Calculated properties

Within PET-MAD-S 1.6 (machine-learned potential), Th2Sn [I4/mcm] (remark: without LO-TO splitting) is found to have an ω$_{max}$(Γ) of 156 1/cm. Within SevenNet-0 (machine-learned potential), stannite-type ZnAg$_{2}$GeS$_{4}$ (remark: without LO-TO splitting) is found to have an ω$_{max}$(Γ) of 326 1/cm. InCuSSe [R3m] was studied in PET-OMat-S (machine-learned potential) (remark: without LO-TO splitting), where its ω$_{max}$(Γ) equals 210 1/cm. Within SevenNet-l3i5 (machine-learned potential), Cd3InAlO6 [R3m] (remark: without LO-TO splitting) is found to have an ω$_{max}$(Γ) of 663 1/cm. Sc2LuAlO6 [P-6m2] was studied in PBEsol (remark: without LO-TO splitting), where its ω$_{max}$(Γ) equals 791 1/cm. Within PET-MAD-S 1.6 (machine-learned potential), NaLiBr2 [P4/mmm] (remark: without LO-TO splitting) is found to have an ω$_{max}$(Γ) of 188 1/cm. Within Stillinger-Weber (force field), Zn2STe [R3m] (+1.6% biaxial strain in the (0001) plane) (remark: without LO-TO splitting) is found to have an ω$_{max}$(Γ) of 408 1/cm. Within PBEsol, NbW [Pm-3m] (P = 4 GPa) (remark: without LO-TO splitting) is found to have an ω$_{max}$(Γ) of 244 1/cm. As measured, PtS2 (P-3m1) has a highest zone-centre phonon of 343 cm⁻¹ (film, Raman). Within PBE+D3(BJ), PtS2 [P-3m1] (remark: without LO-TO splitting) is found to have an ω$_{max}$(Γ) of 332 1/cm. ordered Ta$_{2}$W$_{0.5}$Mo$_{0.5}$C$_{3}$ [P3m1] was studied in PET-OMAD-S (machine-learned potential) (remark: without LO-TO splitting), where its ω$_{max}$(Γ) equals 707 1/cm. ordered Sc$_{0.625}$Al$_{0.375}$N [P-6m2] was studied in MACE-MPA-0 (machine-learned potential) (remark: without LO-TO splitting), where its ω$_{max}$(Γ) equals 637 1/cm. ordered Cd$_{0.375}$Hg$_{0.375}$Zn$_{0.25}$Se [Cmm2] (+1.6% (001) biaxial strain) was studied in Stillinger-Weber (force field) (remark: without LO-TO splitting), where its ω$_{max}$(Γ) equals 292 1/cm.